Simulation summary

Calculations on Ba3NaSbO6 [R-3c, #167] (ion: Mn4+) with a hybrid's calculation of manganese's light (HSE06 ΔSCF on r2SCAN+U's structure, scaled to measurement) yield an energy of Mn⁴⁺'s ²E line of 1.82 eV. With a hybrid's calculation of manganese's light (HSE06 ΔSCF on r2SCAN+U's structure, scaled to measurement), we obtain for Mo2InLiO8 [C2/c, #15] an energy of Mn⁴⁺'s ²E line of 1.78 eV. With a hybrid's calculation of manganese's light (HSE06 ΔSCF on r2SCAN+U's structure, scaled to measurement), we obtain for ZrKCsO3 [C2/m, #12] an energy of Mn⁴⁺'s ²E line of 1.98 eV. With a hybrid's calculation of manganese's light (HSE06 ΔSCF on r2SCAN+U's structure, scaled to measurement), we obtain for TiAs2O7 [C2, #5] an energy of Mn⁴⁺'s ²E line of 1.78 eV. Calculations on TaZrGaO6 [P42nm, #102] (ion: Mn4+) with a hybrid's calculation of manganese's light (HSE06 ΔSCF on r2SCAN+U's structure, scaled to measurement) yield an energy of Mn⁴⁺'s ²E line of 1.88 eV. With a hybrid's calculation of manganese's light (HSE06 ΔSCF on r2SCAN+U's structure, scaled to measurement), we obtain for ScInAs2O8 [P21/c, #14] (ion: Mn4+) an energy of Mn⁴⁺'s ²E line of 1.80 eV. With a hybrid's calculation of manganese's light (HSE06 ΔSCF on r2SCAN+U's structure, scaled to measurement), we obtain for wolframite TaInO4 [P2/c, #13] (ion: Mn4+, site: In) an energy of Mn⁴⁺'s ²E line of 1.87 eV. With a hybrid's calculation of manganese's light (HSE06 ΔSCF on r2SCAN+U's structure, scaled to measurement), we obtain for NaRa3SbO6 [R-3c] (ion: Mn4+) an energy of Mn⁴⁺'s ²E line of 1.89 eV. With a hybrid's calculation of manganese's light (HSE06 ΔSCF on r2SCAN+U's structure, scaled to measurement), we obtain for NaAl(CO3)(OH)2 [Imma, #74] an energy of Mn⁴⁺'s ²E line of 1.85 eV. Calculations on Ba2InNbO6 [Fm-3m] with a hybrid's calculation of manganese's light (HSE06 ΔSCF on r2SCAN+U's structure, scaled to measurement) yield an energy of Mn⁴⁺'s ²E line of 1.81 eV. Calculations on KNb(BO3)2 [R-3] with a hybrid's calculation of manganese's light (HSE06 ΔSCF on r2SCAN+U's structure, scaled to measurement) yield an energy of Mn⁴⁺'s ²E line of 1.81 eV.